When SrSiP (P4/nmm) is calculated with DFT (PBEsol), the volumetric mass density is 3.325 g cm⁻³, the mean nearest-neighbour distance is 2.439 angstrom, the lattice parameter along the a axis is 4.210 angstrom, the c lattice constant is 8.264 angstrom and the average distance from the Si site to its first coordination shell is 2.169 angstrom.

When AuIn2Ag2Sb (R-3m) is calculated with DFT (PBEsol), the volumetric mass density is 9.184 g cm⁻³, the mean nearest-neighbour distance is 2.809 angstrom, the lattice parameter along the a axis is 4.456 angstrom, the c lattice constant is 24.10 angstrom and the average distance from the Ag site to its first coordination shell is 2.826 angstrom.

We ran r2SCAN meta-GGA on Al2Ga2As3Sb (Amm2) and found that its volumetric mass density is 4.600 g cm⁻³, its mean nearest-neighbour distance is 2.482 angstrom, its lattice parameter along the a axis is 4.099 angstrom, its lattice parameter b is 8.204 angstrom, its c lattice constant is 11.59 angstrom and its mean bond length at the Al site for 4-fold coordination is 2.512 angstrom.

We ran r2SCAN meta-GGA on CsRbTlInO4 (P2/m) and found that its volumetric mass density is 7.392 g cm⁻³, its mean nearest-neighbour distance is 2.422 angstrom, its lattice parameter along the a axis is 5.967 angstrom, its lattice parameter b is 3.450 angstrom, its c lattice constant is 6.853 angstrom and its ∠(a, c) of the conventional cell is 106.7 deg.

We ran r2SCAN meta-GGA on Ti2CN (P63/mmc) and found that its volumetric mass density is 5.031 g cm⁻³, its mean nearest-neighbour distance is 2.143 angstrom, its lattice parameter along the a axis is 3.016 angstrom, its c lattice constant is 10.20 angstrom and its avg. NN distance at the Ti site (6 neighbors) is 2.159 angstrom.

We ran r2SCAN meta-GGA on CaLaPTe (R3m) and found that its volumetric mass density is 4.645 g cm⁻³, its mean nearest-neighbour distance is 3.029 angstrom, its lattice parameter along the a axis is 4.385 angstrom, its c lattice constant is 21.74 angstrom and its avg. NN distance at the P site (6 neighbors) is 2.985 angstrom.

We ran HSE06 hybrid DFT on Rb2Li2TeSe (Imma) and found that its volumetric mass density is 3.646 g cm⁻³, its mean nearest-neighbour distance is 2.986 angstrom, its lattice parameter along the a axis is 6.763 angstrom, its lattice parameter b is 6.800 angstrom, its c lattice constant is 15.50 angstrom and its mean bond length at the Te site for 4-fold coordination is 2.891 angstrom.

We ran r2SCAN meta-GGA on the zirconium silicide Zr2Si3 (Fdd2) and found that its volumetric mass density is 5.380 g cm⁻³, its mean nearest-neighbour distance is 2.586 angstrom, its lattice parameter along the a axis is 8.984 angstrom, its lattice parameter b is 13.38 angstrom, its c lattice constant is 5.478 angstrom and its avg. NN distance at the Zr site (9 neighbors) is 2.849 angstrom.

When LaY3 (Pm-3m) is calculated with DFT (PBEsol), the volumetric mass density is 5.283 g cm⁻³, the mean nearest-neighbour distance is 3.559 angstrom, the lattice parameter along the a axis is 5.033 angstrom, the mean bond length at the La site for 12-fold coordination is 3.559 angstrom and the mean bond length at the Y site for 12-fold coordination is 3.559 angstrom.

We ran DFT (PBEsol) on MgZn2Be3As3H3 (R3) and found that its volumetric mass density is 4.539 g cm⁻³, its mean nearest-neighbour distance is 1.825 angstrom, its lattice parameter along the a axis is 6.276 angstrom, its c lattice constant is 13.19 angstrom, its mean bond length at the Mg site for 3-fold coordination is 2.224 angstrom and its mean bond length at the Zn site for 3-fold coordination is 2.116 angstrom.

When wurtz-stannite AgCd2GaSe4 (Pmn21) is calculated with r2SCAN meta-GGA, the volumetric mass density is 5.547 g cm⁻³, the mean nearest-neighbour distance is 2.503 angstrom, the lattice parameter along the a axis is 8.534 angstrom, the lattice parameter b is 7.259 angstrom, the c lattice constant is 6.943 angstrom and the avg. NN distance at the Se site (4 neighbors) is 2.599 angstrom. In the lab, AgCd2GaSe4 (Pmn21) shows a = 8.405, b = 7.193, c = 6.843 Å (powder X-ray diffraction, on the paper's own axes). In the lab, AgCd2GaSe4 (orthorhombic wurtzite superstructure) shows a density of 5.763 g/cm³ (calculated from lattice parameters).

When CSe2 (R-3c) is calculated with r2SCAN+D3(BJ), the volumetric mass density is 3.195 g cm⁻³, the mean nearest-neighbour distance is 1.691 angstrom, the lattice parameter along the a axis is 12.43 angstrom, the c lattice constant is 15.85 angstrom and the average distance from the Se site to its first coordination shell is 1.691 angstrom.

We ran r2SCAN meta-GGA on intermetallic Sc2RhPt (P4/mmm) and found that its volumetric mass density is 9.398 g cm⁻³, its mean nearest-neighbour distance is 2.807 angstrom, its lattice parameter along the a axis is 3.247 angstrom, its c lattice constant is 6.503 angstrom and its avg. NN distance at the Pt site (14 neighbors) is 3.007 angstrom.

We ran r2SCAN meta-GGA on Zn3AsBr3 (Pm) and found that its volumetric mass density is 4.409 g cm⁻³, its mean nearest-neighbour distance is 2.434 angstrom, its lattice parameter along the a axis is 6.700 angstrom, its lattice parameter b is 4.102 angstrom, its c lattice constant is 7.001 angstrom and its ∠(a, c) of the conventional cell is 90.64 deg.

When CdMg5S4Te2 (P3m1) is calculated with r2SCAN meta-GGA, the volumetric mass density is 3.223 g cm⁻³, the mean nearest-neighbour distance is 2.533 angstrom, the lattice parameter along the a axis is 4.228 angstrom, the c lattice constant is 20.55 angstrom and the avg. NN distance at the Mg site (4 neighbors) is 2.595 angstrom.

When intermetallic La2AlPb (Amm2) is calculated with r2SCAN meta-GGA, the volumetric mass density is 6.686 g cm⁻³, the mean nearest-neighbour distance is 3.117 angstrom, the lattice parameter along the a axis is 4.419 angstrom, the lattice parameter b is 4.808 angstrom, the c lattice constant is 11.97 angstrom and the avg. NN distance at the Pb site (2 neighbors) is 2.889 angstrom.

We ran HSE06 hybrid DFT on delafossite YCuO2 (R-3m) and found that its volumetric mass density is 4.995 g cm⁻³, its mean nearest-neighbour distance is 1.935 angstrom and its mean bond length at the Y site for 6-fold coordination is 2.280 angstrom.

We ran r2SCAN meta-GGA on CaAg2SiS4 (I222) and found that its volumetric mass density is 4.029 g cm⁻³, its mean nearest-neighbour distance is 2.325 angstrom, its lattice parameter along the a axis is 6.816 angstrom, its lattice parameter b is 7.022 angstrom, its c lattice constant is 7.099 angstrom and its avg. NN distance at the Ca site (8 neighbors) is 3.142 angstrom.

We ran r2SCAN meta-GGA on Ga4PAs3 (P-4m2) and found that its volumetric mass density is 5.027 g cm⁻³, its mean nearest-neighbour distance is 2.422 angstrom, its lattice parameter along the a axis is 3.968 angstrom, its c lattice constant is 11.22 angstrom and its avg. NN distance at the Ga site (4 neighbors) is 2.430 angstrom.

When C2H3AgClN (P21/m) is calculated with r2SCAN+D3(BJ), the volumetric mass density is 2.901 g cm⁻³, the mean nearest-neighbour distance is 1.386 angstrom, the lattice parameter along the a axis is 3.768 angstrom, the lattice parameter b is 6.218 angstrom, the c lattice constant is 9.073 angstrom and the ∠(a, c) of the conventional cell is 96.82 deg.

When Cu2ZnCdV2O8 (C2/m) is calculated with r2SCAN meta-GGA, the volumetric mass density is 5.434 g cm⁻³, the mean nearest-neighbour distance is 1.818 angstrom, the lattice parameter along the a axis is 8.790 angstrom, the lattice parameter b is 5.804 angstrom, the c lattice constant is 6.407 angstrom and the ∠(a, c) of the conventional cell is 90.34 deg.

When Zr2STe3 (Cm) is calculated with r2SCAN+D3(BJ), the volumetric mass density is 5.646 g cm⁻³, the mean nearest-neighbour distance is 2.728 angstrom and the mean bond length at the Te site for 3-fold coordination is 2.906 angstrom.

We ran r2SCAN meta-GGA on the strontium lanthanum silver arsenide SrLaAg2As2 (P-3m1) and found that its volumetric mass density is 6.687 g cm⁻³, its mean nearest-neighbour distance is 2.829 angstrom, its lattice parameter along the a axis is 4.488 angstrom, its c lattice constant is 8.429 angstrom and its avg. NN distance at the Ag site (3 neighbors) is 2.595 angstrom.

When BaLaRh2Ge2 (P4mm) is calculated with r2SCAN meta-GGA, the volumetric mass density is 7.129 g cm⁻³, the mean nearest-neighbour distance is 2.734 angstrom, the lattice parameter along the a axis is 4.228 angstrom, the c lattice constant is 8.174 angstrom and the avg. NN distance at the Rh site (4 neighbors) is 2.509 angstrom.